Calculated properties

Crystal	Symmetry	System	Method	Remark	V/N [Å^3/atom]	measured
intermetallic Ta2Al	No. 194	-	r²SCAN	-	17	-
InCdAsS	No. 160	+1.5% uniaxial strain parallel to [0001]	r2SCAN-L	-	28	-
ordered W0.5Mo0.5S1.75Se0.25	No. 156	-	rVV10	-	19	-
CdI2-type nickel dioxide	-	-0.8% uniaxial strain parallel to [1-100]	rVV10	doubtful: it relaxed to a cell whose proportions differ from the given one's by over 8%	10	-
Mg2AgZn2Hg	C2/m	-	BEEF-vdW	-	20	-
ScZr2Ga6	P6/mmm	-	GGA-PBEsol	-	17	-
intermetallic YScAl4	No. 216	-	GGA-PBEsol	-	19	-
ordered Cd0.4Zn0.6O	No. 160	-	r²SCAN	-	13	-
LiInO2	I-42d	-	SCAN+rVV10	-	13	-
Pt2ZrS2Te4	No. 156	under biaxial strain of +2.25% in the (0001) plane	optB88-vdW	-	26	-
Sr2SeTe	R-3m	-	MACE-MPA-0+D3(BJ) (machine-learned potential)	-	33	-
NiSrSeO6	No. 149	-	SG4	-	12	-
indium aluminum tungsten oxide InAlWO6	No. 163	under biaxial strain of +3% in the (0001) plane	r²SCAN	-	11	-
In2AlP3	P-3m1	-2% biaxial strain in the (0001) plane	GGA-PBEsol	-	18	-
A15 SnTa3	-	-0.5% uniaxial strain parallel to [111]	GGA-PBEsol	-	18	unstrained SnTa3 (Pm-3n): volume 18.36 Å³/atom (diffraction)
Hg2Zn3CdS5Se	No. 8	under biaxial strain of +2.4% in the (001) plane	r2SCANh+SOC	-	23	-
W2N (ditungsten nitride)	No. 194	under biaxial strain of +1.5% in the (10-10) plane	HSE	-	12	-
ordered YAl0.75Ga0.25O3	No. 2	-	r2SCAN+rVV10	-	10	-
ordered Ga0.5Al0.5P	No. 12	-	PET-OMAD-S (machine-learned potential)	-	20	-
intermetallic Y2ZrZn	No. 99	-	LDA	-	23	-
ruthenium zinc silicide Ru3ZnSi2	No. 123	-	GGA-PBEsol	-	13	-
AcRbSeTe	No. 160	-	GGA-PBEsol	-	39	-
cesium barium antimonide CsBaSb	No. 129	-	r²SCAN	-	53	-
intermetallic Ca3Ag2Al	No. 123	-	r2SCAN+SOC	-	25	-
Cu3Si (tricopper silicide)	No. 47	-	r²SCAN	-	12	-
yttrium titanium nitride YTi2N3	No. 139	1.5 GPa	rMS-RPBEl	-	11	-
CdHgSTe	R3m	-2.4% biaxial strain in the (10-10) plane	GGA-PBEsol	-	29	-
Au3In	Pmmn	at 6 GPa	GGA-PBEsol	-	17	Au3In (Pmmn) at ambient pressure: volume 17.98 Å³/atom (diffraction)
ordered Cs0.75Rb1.25S	No. 6	-	HSE	-	38	-
intermetallic Ca2Pt2Sn	No. 71	-	HSE12	-	23	-
intermetallic TiIrCo4	No. 216	-	MACE-MPA-0 (machine-learned potential)	-	12	-
ordered TlGaS1.5Te0.5	No. 156	2 GPa	HSE06+D3(BJ)	-	24	-